{"formula": "Al1 Ba1 Cu1 Si2", "sg": "I-4m2", "xc": "LAK", "remark": "doubtful: it includes the strain energy of another functional's geometry", "formation energy from the elements [eV atom⁻¹]": -0.24}
{"formula": "Hg4 Mg2 S1 Se5", "sg": "Cm", "xc": "r2SCAN", "formation energy from the elements [eV atom⁻¹]": -0.66}
{"formula": "Be1 N4 Pb2 Zn1", "sg": "I-4", "xc": "PET-MAD-S 1.6+D3(BJ) (machine-learned potential)", "remark": "without LO-TO splitting", "maximum zone-center phonon frequency (no LO-TO splitting) [cm^-1]": 603}
{"formula": "ordered CdS₀.₅Se₀.₂₅Te₀.₂₅", "sg": "R3m", "case": "+1.5% [1-100] uniaxial strain", "xc": "r2SCAN", "lowest optical-branch frequency at the BZ center (negative for an imaginary mode) [cm^-1]": 24.17}
{"formula": "Li1 Sb1 Sr1", "sg": "P4/nmm", "xc": "GAM", "calculated VBM–CBM gap [eV]": 0.49}
{"formula": "ordered Ta₀.₅Nb₀.₅OBr₂I", "sg": "Cm", "case": "+0.8% [001] uniaxial strain", "xc": "r2SCAN+D3(BJ)", "strain energy [meV per atom]": 0.096, "applied uniaxial stress (σ > 0 for tension) [GPa]": 0.133}
{"formula": "Be3Zn3S2Se4", "sg": "Cm", "xc": "PBEsol", "formation energy from the elements [eV atom⁻¹]": -0.77}
{"formula": "Cl1 F6 K1", "sg": "R-3", "case": "+1.5% [11-20] uniaxial strain", "xc": "HSE06", "calculated lowest direct bandgap [eV]": 4.459}
{"formula": "Al1 Ca1 In1", "sg": "I4/mmm", "xc": "LDA", "N(E) within ~0.2 eV of E_F [states/eV per atom]": 0.486}
{"formula": "chalcopyrite CuGaSe2", "sg": "I-42d", "xc": "optB88-vdW", "V/N [Å³ per atom]": 22.6, "measured": "volume 21.76 Å³/atom (293 K, diffraction)"}
{"formula": "Ag1 Al1 S1 Te1", "sg": "I2₁2₁2₁", "case": "constrained to the AgGaSTe lattice", "xc": "HSE06", "calculated lowest direct bandgap [eV]": 2.092}
{"formula": "Br1 H1 Hg1", "sg": "P1", "xc": "rVV10", "remark": "without LO-TO splitting", "maximum zone-center phonon frequency (no LO-TO splitting) [cm^-1]": 4284}
{"formula": "Sn1 Te4 Zr1", "sg": "I-4", "xc": "PET-OMAD-S (machine-learned potential)", "formation energy from the elements [eV atom⁻¹]": -0.21}
{"formula": "Ag1 As1 K1 Rb1", "sg": "P2₁/m", "xc": "HSE06", "calculated lowest direct bandgap [eV]": 1.769}
{"formula": "Mg2HgZnSe4", "sg": "I-42m", "xc": "PET-MAD-S 1.6+D3(BJ) (machine-learned potential)", "V/N [Å³ per atom]": 25.7}
{"formula": "InGaSe2", "sg": "C2/c", "xc": "r2SCAN", "V/N [Å³ per atom]": 27.2}
{"formula": "Ag1 In1 Pd1 Zn1", "sg": "F-43m", "xc": "PET-OMAD-S (machine-learned potential)", "Voigt–Reuss–Hill shear modulus [GPa]": 21.75, "modulus of elasticity (Hill average) [GPa]": 61.39, "elastic constant C11 [GPa]": 123.7, "elastic constant C12 [GPa]": 111.4, "elastic constant C44 [GPa]": 47.10, "Voigt-Reuss-Hill Poisson ratio ν_VRH": 0.411}
{"formula": "Ba1 Ca4 Cd1", "sg": "P4/mmm", "xc": "HSE06", "V/N [Å³ per atom]": 42.0}
{"formula": "Ge1 O1 Sc2", "sg": "P6₃/mmc", "xc": "PBEsol", "V/N [Å³ per atom]": 14.6}
{"formula": "In3 Ru1", "sg": "P4₂/mnm", "case": "sheared by +3.6% between the [001] and [110] axes", "xc": "HSE06", "calculated VBM–CBM gap [eV]": 0.53}
{"formula": "P1 S2", "sg": "P2₁", "xc": "r2SCAN+D3(BJ)", "mean bond length between the P site and its 3 nearest neighbours [Å]": 2.140}
{"formula": "HfTa2W3", "sg": "P-3m1", "xc": "SCAN+rVV10", "V/N [Å³ per atom]": 16.8}
{"formula": "V1 W4 Zr1", "sg": "F-43m", "xc": "r2SCAN", "ρ(300 K) [uOhm cm]": 19.5}
{"formula": "Mn1 Pd5", "sg": "P-62m", "case": "sheared by +4.5% between the [1-100] and [11-20] axes", "xc": "TM", "remark": "not the ground state", "N(E) within ~0.2 eV of E_F [states/eV per atom]": 1.179, "spin polarization near E_F [%]": 8.43, "max. atomic spin moment m_s [μB]": 3.938}
{"formula": "zinc-blende ZnSe", "case": "-3% [001] uniaxial strain", "xc": "GW (G0W0 from HSE06)", "calculated VBM–CBM gap [eV]": 2.85, "measured": "unstrained ZnSe (zincblende, F-43m): band gap 2.82 eV (0 K)"}
{"formula": "Al1 Mo1 Si1", "sg": "P3₂12", "xc": "PET-OMat-S (machine-learned potential)", "formation energy from the elements [eV atom⁻¹]": -0.40}
{"formula": "Al2 Ga1 Ir1", "sg": "Cmcm", "xc": "HSE06", "calculated VBM–CBM gap [eV]": 0.00}
{"formula": "ordered Mg₀.₄Cd₀.₆S", "sg": "R3m", "case": "pressurized to 2 GPa", "xc": "r2SCAN", "lowest optical-branch frequency at the BZ center (negative for an imaginary mode) [cm^-1]": 29.82, "ε_∞ (isotropic average)": 4.709, "isotropically averaged refractive index n(λ → ∞)": 2.170, "optical anisotropy Δn (n_e − n_o)": -0.011}
{"formula": "ordered Ge₀.₅Si₀.₅O₂", "sg": "C222₁", "xc": "SevenNet-l3i5 (machine-learned potential)", "V/N [Å³ per atom]": 15.4}
{"formula": "Lu1 Pt2 Si2", "sg": "I4/mmm", "xc": "HSE06", "V/N [Å³ per atom]": 16.8, "measured": "volume 16.67 Å³/atom (diffraction)"}
{"formula": "ordered Ga₀.₄Al₀.₆P₀.₆As₀.₄", "sg": "Imm2", "xc": "mBEEF", "V/N [Å³ per atom]": 21.4}
{"formula": "SrPdAuSi2", "sg": "I-4m2", "case": "+2.4% uniaxial strain along [110], other dimensions held", "xc": "PBEsol", "lowest optical-branch frequency at the BZ center (negative for an imaginary mode) [cm^-1]": 50.93}